DFT results

DFT-PBE predicts that GeFe2O4 in Fd-3m (+1.5% biaxial strain in the (111) plane) has a density of electronic states g(E) within roughly 0.4 eV on either side of the Fermi level of 0.463 states/eV per atom, a degree of spin polarisation around E$_F$ of -98.98 % and a largest local magnetic moment (spin contribution) of 3.584 Bohr magnetons. In the lab, unstrained GeFe2O4 (Fd-3m) shows an ordered moment of 4.05 μB (for Fe, 1.8 K, neutron powder diffraction). DFT-PBE predicts that WMo$_2$VS$_8$ in Pmm2 (biaxially strained by -1.5% in the (100) plane) has a density of electronic states g(E) within roughly 0.4 eV on either side of the Fermi level of 0.243 states/eV per atom.